Computed values

- trigonal As2Te3 (space group #164): r2SCAN+D4 average volume per atom 29 Å³ per atom [experiment: As2Te3 (C2/m): volume 28.35 Å³/atom (300 K, diffraction)]
- hexagonal Lu5CuPb3 (space group #193): r²SCAN formation energy -0.5 eV/atom
- tetragonal FeTiTaO6 (space group #113): GGA-PBE ρ 6.34 g/cc, energy of cohesion 6.56 eV/atom
- SrMnO3 (space group Pm-3m): r2SCAN+U+rVV10 calculated E_g 0.9 eV [experiment: SrMnO3 (4H hexagonal perovskite, P63/mmc): band gap 2.5 eV (film, UV-Vis transmission)]